First-principles data

Within SevenNet-l3i5 (machine-learned potential), PbHfO2F2 (R3m, No. 160) is found to have a lowest zone-center optical phonon frequency (negative if imaginary) of 66.97 cm⁻¹.

Within DFT (PBE), Ta8C5 (R-3m, No. 166) (ε = +3% along [0001], all other strain components zero) is found to have a DOS near E_F (about ±0.4 eV) of 0.440 states/eV per atom, a strain energy per atom of 14.64 meV per atom and a uniaxial normal stress (compression negative) of 11.67 GPa.

Within DFT (PBEsol), W2TiN3 (P-6m2, No. 187) is found to have a DOS near E_F (about ±0.2 eV) of 0.366 states/eV per atom.

Within DFT (PBEsol), Cu (Fm-3m) is found to have a DOS near E_F (about ±0.2 eV) of 0.287 states/eV per atom, a ⟨v_F⟩ of 11.28 10⁵ m/s, a G_Hill of 65.81 GPa, a Hill Young's modulus E_H of 175.7 GPa, an elastic tensor component C11 of 221.3 GPa and an elastic tensor component C12 of 155.5 GPa. Experiment gives it a shear modulus of 48.3 GPa (fcc), a Young's modulus of 129.8 GPa (fcc), a C11 of 168.3 GPa (single crystal, 298 K) and a C12 of 121 GPa (fcc, single crystal, 298 K).

Within DFT-LDA, ZrHf3O8 (Cmmm, No. 65) ([001]–[100] shear strain: +3.6%) is found to have an effective mass of electrons of 0.80 mₑ.

Within vdW-DF-cx, monoclinic LiYO2 (P2_1/c, No. 14) (under biaxial strain of -2.4% in the (001) plane) is found to have a calculated min. direct gap of 4.279 eV.

Fe3Co2Ni (P4/mmm, No. 123) (under biaxial strain of -1.2% in the (001) plane) was studied in MEAM (force field), where its strain energy per atom equals 0.851 meV per atom and its direction-averaged in-plane stress σ_ip (positive for tension) equals -0.909 GPa.

Within r2SCAN meta-GGA, manganese dioxide (Fm-3m, No. 225) (remark: doubtful: it includes the strain energy of another functional's geometry) is found to have a ΔH_f of -1.5 eV atom⁻¹. When MnO2 (phase not stated) is measured, the formation enthalpy is -1.7989 eV/atom (single crystal, 298 K).

Within WC, BiSb6 (C2/m, No. 12) is found to have a DOS near E_F (about ±0.2 eV) of 0.516 states/eV per atom.

In3GaO6 (R3, No. 146) (under biaxial strain of -2% in the (0001) plane) was studied in DFT (PBEsol), where its mean atomic volume equals 12 A^3/atom.

Within MACE-MPA-0 (machine-learned potential), AuInCr4Te8 (F-43m, No. 216) (remark: without LO-TO splitting) is found to have a maximum zone-center phonon frequency (no LO-TO splitting) of 241 cm⁻¹.

nickel phosphorus trisulfide (C2/m, No. 12) was studied in HSE06 hybrid DFT, where its calculated band gap equals 2.8 eV. As measured, NiPS3 (C2/m) has a band gap of 1.8 eV (monoclinic layered, single crystal, spectroscopic ellipsometry).

Within PET-OMAD-S+D3(BJ) (machine-learned potential), Ca2TiZrO6 (P4/mmm, No. 123) (P = 4 GPa) is found to have a mean atomic volume of 12 A^3/atom.

Cd2SSe (P-4m2) (+4.5% biaxial strain in the (001) plane) was studied in GW (G₀W₀@LDA), where its calculated min. direct gap equals 1.289 eV.

AgPt (P-6m2, No. 187) (cell parameters taken from AgAl) was studied in DFT (PBEsol), where its DOS near E_F (about ±0.2 eV) equals 0.457 states/eV per atom, its ⟨v_F⟩ equals 6.666 10⁵ m/s, its free-carrier plasma energy averaged over all directions equals 6.044 eV, its intraband plasma frequency ω_p (E ∥ ab) equals 6.873 eV, its ħω_p,c equals 3.888 eV and its bulk resistivity × MFP, directional mean equals 9.615 10⁻¹⁶ Ω m².

MgSn5O6 (P4mm, No. 99) was studied in revPBE, where its calculated min. direct gap equals 1.602 eV.

2H-copper scandium oxide (P6_3/mmc, No. 194) (under biaxial strain of -3% in the (0001) plane) was studied in DFT (PBE), where its strain energy per atom equals 17.81 meV per atom and its direction-averaged in-plane stress σ_ip (positive for tension) equals -7.296 GPa.

fluorite-type Al2Cu (Fm-3m, No. 225) (under biaxial strain of +1.5% in the (001) plane) was studied in DFT (PBE), where its mean atomic volume equals 16 A^3/atom. Experiment gives unstrained Al2Cu (I4/mcm) a volume of 14.96 Å³/atom (diffraction).

Within MACE-MPA-0 (machine-learned potential), SiSn (P6_3/mmc, No. 194) is found to have a relative energy vs. the P-3m1 polymorph of 254.2 meV per atom.

SnPbSi4Ge6 (Pm, No. 6) (under biaxial strain of -1.5% in the (010) plane) was studied in r2SCAN meta-GGA, where its strain energy per atom equals 5.974 meV per atom and its direction-averaged in-plane stress σ_ip (positive for tension) equals -2.561 GPa.

In2AlN3 (P-3m1, No. 164) was studied in HSE06+D3(BJ), where its calculated min. direct gap equals 2.324 eV.

Sn2BiTaO6 (Fm-3m, No. 225) was studied in MACE-MPA-0 (machine-learned potential), where its mean atomic volume equals 16 A^3/atom.

KCuH3 (I4/mcm, No. 140) (uniaxial strain ∥ [110]: +2.4%) was studied in DFT (PBEsol), where its mean atomic volume equals 11 A^3/atom.

Within PBE+D3(BJ), In2Ga2N3As (P3m1, No. 156) (P = 1 GPa) (remark: doubtful: the k-mesh, or the interpolation on it, may be too coarse) is found to have a DOS near E_F (about ±0.2 eV) of 0.213 states/eV per atom.

Within DFT (PBEsol), KBiRu2O6 (Imm2, No. 44) (uniaxial strain ∥ [001]: -1.5%) is found to have a calculated band gap of 0.0 eV.

Within r²SCAN+rVV10, wurtzite indium antimonide (P6_3mc, No. 186) (remark: without LO-TO splitting) is found to have a maximum zone-center phonon frequency (no LO-TO splitting) of 180 cm⁻¹. In experiments on InSb (F-43m), the highest zone-centre phonon is 179.5 cm⁻¹ (300 K, THz-TDS and far-FTIR reflectivity).

Within PET-OMAD-S+D3(BJ) (machine-learned potential), β-indium monoselenide (P6_3/mmc, No. 194) (under biaxial strain of -1.5% in the (0001) plane) is found to have a lowest zone-center optical phonon frequency (negative if imaginary) of 13.25 cm⁻¹.

SnMoTe4 (P21/m) (at 2 GPa) was studied in PBE+D3(BJ), where its mean atomic volume equals 26 A^3/atom.

Within GFN1-xTB (tight binding), SnSi3 (P3m1, No. 156) is found to have a lowest zone-center optical phonon frequency (negative if imaginary) of 54.75 cm⁻¹.

Within r2SCAN meta-GGA, 4H-SiC (P63mc) is found to have a calculated min. direct gap of 3.790 eV. Experimentally, SiC (cubic, F-43m) has a smallest direct gap of 6.0 eV (300 K).

aluminum tantalate (I4_1/a, No. 88) was studied in DFT (PBE), where its ΔH_f equals -2.8 eV atom⁻¹.

hexagonal close-packed lanthanum (under biaxial strain of +3% in the (0001) plane) was studied in DFT (PBE), where its mean atomic volume equals 39 A^3/atom. In experiments on unstrained La (Fm-3m), the volume is 37.13 Å³/atom (diffraction).